We ran DFT-PBEsol on NaCdPO4 (space group I-4) and found that its lowest ω_opt(Γ) (< 0 if imaginary) is 102.2 cm-1, its mean high-frequency relative permittivity is 2.603, its static refractive index n(0) averaged over directions is 1.613 and its n_e − n_o is 0.005.

When ZrGeO4 (space group I41/a) (+1.5% (001) biaxial strain) is calculated with DFT-PBEsol (remark: without LO-TO splitting), the highest Γ-point phonon frequency is 742 cm-1. Measurements on unstrained ZrGeO4 (I41/a) find a highest zone-centre phonon of 802 cm⁻¹ (powder, Raman spectroscopy).

We ran PET-OMat-S (machine-learned potential) on ordered Mg0.5Zn0.5SnAs2 (space group I-4) and found that its lowest ω_opt(Γ) (< 0 if imaginary) is 56.81 cm-1.

We ran GFN1-xTB (tight binding) on GaAl2P3 (space group I-4m2) (+1% (001) biaxial strain) and found that its cell volume per atom is 22.0 Å3/atom.

When RbIrS2 (space group R-3m) is calculated with MACE-MPA-0 (machine-learned potential), the E_f is -0.40 eV atom⁻¹.

We ran hybrid DFT (HSE06) on Au3Cu2Ag (space group C2/m) and found that its average DOS within approximately ±0.4 eV of the Fermi level is 0.219 states/eV per atom.

We ran hybrid DFT (HSE06) on AgZnIn2 (space group Amm2) (remark: doubtful: it includes the strain energy of another functional's geometry) and found that its E_f is 0.02 eV atom⁻¹.

We ran N12 on K2PdS2 (space group Cmc21) and found that its calculated E_gap is 1.23 eV.

When LaZnSn2 (space group P4/nmm) is calculated with HISS, the C33 is 77.50 GPa, the C44 is 41.37 GPa, the polycrystalline Poisson's ratio ν (Hill average) is 0.240, the longitudinal sound speed in the polycrystalline material is 3.985 km s⁻¹, the polycrystalline transverse sound velocity is 2.332 km s⁻¹ and the Debye temperature from elastic constants is 260.7 K.

When BaSrRhGe (space group R3m) is calculated with DFT-PBEsol (remark: without LO-TO splitting), the highest Γ-point phonon frequency is 218 cm-1.

We ran rVV10 on ordered In0.5Ga0.5SeI (space group Cm) (remark: without LO-TO splitting) and found that its highest Γ-point phonon frequency is 238 cm-1.

When MgZrZn2 (space group P4/mmm) is calculated with DFT-PBEsol (remark: without LO-TO splitting), the highest Γ-point phonon frequency is 242 cm-1.

When VPt (space group Pm-3m) is calculated with BLYP (remark: without LO-TO splitting), the highest Γ-point phonon frequency is 113 cm-1.

We ran hybrid DFT (HSE06) on ε-Ag3Sn (space group Pmmn) (under uniaxial strain of -1.5% in the [010] direction) and found that its elastic strain energy is 1.120 meV per atom and its applied uniaxial stress (σ > 0 for tension) is -1.361 GPa.

When Ga3N2P (space group P31m) is calculated with vdW-DF3-opt1 (remark: doubtful: it includes the strain energy of another functional's geometry), the E_f is -0.36 eV atom⁻¹.

When YMgLaAg (space group F-43m) is calculated with DFT-PBEsol, the Debye temperature from elastic constants is 199.2 K.

We ran WC on Al6Si5 (space group R-3c) (-0.8% (0001) biaxial strain) and found that its cell volume per atom is 18.9 Å3/atom.

When CaAg5Mg (space group I-4m2) is calculated with DFT-PBEsol, the E_f is -0.22 eV atom⁻¹.

When Ba2LaRuO6 (space group R-3) (under uniaxial strain of +2% in the [11-20] direction, other dimensions fixed) is calculated with mTASK (remark: not the ground state), the magnetization M is 0.30 μB per atom.

We ran DFT-PBEsol on Y2IrNi3 (space group R-3m) and found that its compression modulus is 154 GPa.

When Mn5Pt (space group Cmmm) is calculated with DFT-PBEsol (remark: doubtful; without LO-TO splitting), the highest Γ-point phonon frequency is 275 cm-1.

When Pt2Ni3 (space group R-3m) is calculated with DFT (r2SCAN), the cell volume per atom is 12.9 Å3/atom.

We ran hybrid DFT (HSE06) on K2SF6 (space group Fm-3m) and found that its calculated E_gap is 5.09 eV.

When RbLiSnCl6 (space group P312) (+1.6% biaxial strain in (0001), no Poisson relaxation) is calculated with PET-OMat-S+D3(BJ) (machine-learned potential) (remark: without LO-TO splitting), the highest Γ-point phonon frequency is 305 cm-1.